Measurements on BP (F-43m) find a highest zone-centre phonon of 794 cm⁻¹ (zinc blende, 300 K, Raman scattering). Calculations on zinc-blende BP in F-43m with r²SCAN-L (remark: without LO-TO splitting) yield a maximum zone-center phonon frequency (no LO-TO splitting) of 802 cm^-1. With DD-r²SCANH with spin-orbit coupling, we obtain for scheelite-type BaWO4 in I41/a (on the r2SCAN structure) a calculated minimum direct energy gap of 7.92 eV.